* (110)-oriented AgAsO3 surface (C2/m, #12), 4.1 Å thick film: HSE06 hybrid DFT CBM depth below vacuum 4.1 eV
* Ta4GeS7 (R3m, #160), two solute atoms far from each other: r2SCAN+rVV10 lattice parameter a 6.610 Å, cell length c 35.96 Å, minimum Ge–Ge separation 4.320 Å
* gamma-MoC (P-6m2), Pd substituting for Mo, 1 in 18: SOGGA energy of substitution 3.3 eV
* Ti8N4O (P-4m2, #115), neutral N vacancy (site 1 of 3), supercell size: 26 atoms, reference: pure elements: DFT-LDA (remark: doubtful: it includes the strain energy of another functional's geometry) formation enthalpy 4.6 eV
* Sn3TeSe8, P at the Se position (next to 3 Sn) in a sheet, substituted fraction x = 1/24: r2SCAN meta-GGA lattice parameter a 7.705 Å, vertical height h between the lowest and highest atoms 3.292 Å, mean dopant-site bond length (CN = 3) 2.581 Å, change in the in-plane area per atom -0.681 %
* Ba4PoI4 (C2/m), Te substituting for I (5-fold site), 1 in 12: r2SCAN meta-GGA lattice parameter a 16.38 Å, b-axis lattice constant 4.994 Å, cell length c 12.19 Å, mean dopant-site bond length (CN = 5) 3.424 Å, relative change in volume per atom 1.257 %
* LaAu3As2 (P-1, #2), Zr at the La position, substituted fraction x = 1/4: r2SCAN meta-GGA electronic DOS in a window of about ±0.4 eV centered on the Fermi energy 0.251 states/eV per atom
* PuOI (P4/nmm, #129), two-dimensional crystal, number of layers: 1: rev-vdW-DF2+SOC (remark: doubtful) WF 4.5 eV
* Ca3Ag7Zn2 (R-3m, #166): DFT (PBEsol) computed band-gap energy 0.0 eV
* double perovskite Sr2CoTeO6, Mn at the Co position, substituted fraction x = 1/4: HSE06 hybrid DFT computed widest DOS gap near the Fermi level EF 2.350 eV, computed energy gap between occupied and unoccupied states 2.350 eV, net spin magnetic moment per cell 14 μ_B, largest atomic spin magnetic moment 4.353 μ_B
* Ni2BiS (Pmma): rev-vdW-DF2 electronic DOS in a window of about ±0.2 eV centered on the Fermi energy 0.610 states/eV per atom
* (100)-oriented SrMgGaGe2 surface (I-4m2, #119), 6.5 Å thick film: DFT (PBEsol) surface energy σ 0.9 J m⁻²
* ScGa2Al3N6 (P3m1, #156), neutral N vacancy (site 6 of 6), supercell size: 36 atoms, reference: pure elements: DFT (PBEsol) formation enthalpy 4.1 eV
* (11-20)-oriented SrAgBi surface (R-3m, #166), 7.5 Å thick film: DFT (PBEsol) electronic DOS in a window of about ±0.2 eV centered on the Fermi energy 0.381 states/eV per atom
* Cs2Te3 (Immm, #71), neutral Cs self-interstitial, 35-atom simulation cell: HSE06 hybrid DFT computed widest DOS gap near the Fermi level EF 0.983 eV, computed energy gap between occupied and unoccupied states 0.000 eV
* rhombohedral graphite (C) (R-3m), S substituting for C, 1 in 64: rVV10 computed widest DOS gap near the Fermi level EF 0.234 eV, computed energy gap between occupied and unoccupied states 0.234 eV [measured: undoped C (phase not stated): band gap 5.2 eV]
* CaIrAl4Si2 (P4/mmm, #123), Ta at the Ca position, substituted fraction x = 1/4: HSE06 hybrid DFT electronic DOS in a window of about ±0.4 eV centered on the Fermi energy 0.265 states/eV per atom
* CaNi3CuB (P6/mmm, #191), Co at the Cu position, substituted fraction x = 1/6: PET-OMat-S (machine-learned potential) energy of substitution 0.8 eV
* HgAlGaSe2 (C2/m, #12): r2SCAN meta-GGA volume per atom 28 Å3/atom
* Ta3V (Fm-3m, #225): DFT-LDA electronic DOS in a window of about ±0.2 eV centered on the Fermi energy 1.415 states/eV per atom, mean Fermi velocity ⟨vF⟩ 5.018 10⁵ m/s
* CoNi3Cu2 (P4mm, #99): DFT (PBEsol) elastic tensor component C13 173.9 GPa, elastic tensor component C33 269.4 GPa, elastic tensor component C44 129.5 GPa, largest atomic spin magnetic moment 1.665 μ_B, Poisson's ratio from the Hill-averaged bulk and shear moduli 0.311, longitudinal acoustic velocity (polycrystalline average) 5.902 km/s
* HoH2O2Cl (P21/m, #11): DFT (PBEsol) lattice parameter a 6.123 Å, b-axis lattice constant 3.583 Å, cell length c 6.517 Å, crystal density 5.670 g cm⁻³, average nearest-neighbor distance ⟨dNN⟩ 1.441 Å, β (conventional cell) 106.2 deg [measured: a = 6.213, b = 3.622, c = 6.616 Å (single crystal, 140 K, single-crystal X-ray diffraction, on the paper's own axes)]
* TaTe5 (Cmcm, #63), two-dimensional crystal, 2L: HSE06+D3(BJ) computed band-gap energy 0.0 eV
* MgPtPdAl (F-43m, #216): DFT (PBEsol) electronic DOS in a window of about ±0.2 eV centered on the Fermi energy 0.380 states/eV per atom, mean Fermi velocity ⟨vF⟩ 8.664 10⁵ m/s, GH 34.73 GPa, modulus of elasticity (Hill average) 96.87 GPa, elastic tensor component C11 164.1 GPa, elastic tensor component C12 148.3 GPa